Calculated properties

Zr2SeTe3 (P-6m2), P3m1 order with 15% unlike pairs by PBE+D3(BJ) -> electronic density of states near the Fermi level (within about 0.4 eV) 0.501 states/eV per atom, energy relative to the P3m1 ordering with 20% unlike pairs 11.84 meV/atom
Hf$_4$N$_3$ (I4/mmm, no. 139), uniaxially strained by +0.75% along [001] by DFT (PBEsol) -> electronic density of states near the Fermi level (within about 0.2 eV) 0.421 states/eV per atom, strain energy per atom 0.714 meV/atom, applied uniaxial stress (σ > 0 for tension) 2.691 GPa
Ni$_3$Cu$_5$ (P2/m, no. 10), +1.5% biaxial strain parallel to (010) by DFT (PBE) -> d$_{max}$ from Ni to its first coordination shell 2.595 Å, strain component in the direction normal to (010) -1.204 %
HfTiSi4 (Amm2) by PET-OMAD-S (machine-learned potential) -> arithmetic mean of the Voigt and Reuss shear moduli 94.47 GPa, Young's modulus E in the Hill approximation 229.1 GPa
Hf$_3$ZrSi$_4$S$_4$ (I4mm, no. 107), +1.6% biaxial strain parallel to (100) by CHGNet 0.3.0+D3(BJ) (machine-learned potential) -> atomic volume 16.7 Å³/atom
manganese dioxide (P4$_2$/mnm, no. 136), lattice fixed to that of PtO$_2$ by DFT (PBEsol) -> theoretical bandgap energy 0.00 eV [lab value: unstrained MnO2 (P42/mnm): band gap = 0.26 eV (powder)]
CoWP (Pnma, no. 62), -1.5% biaxial strain parallel to (001) by WC -> electronic density of states near the Fermi level (within about 0.4 eV) 0.634 states/eV per atom, strain energy per atom 8.245 meV/atom, average of the two in-plane principal stresses (tension taken as positive) -7.428 GPa
Sn$_2$CSi (P3m1, no. 156), [0001] axis strained by +2.4%, remaining dimensions unchanged by PET-OMat-S (machine-learned potential) -> strain energy per atom 5.471 meV/atom, applied uniaxial stress (σ > 0 for tension) 3.344 GPa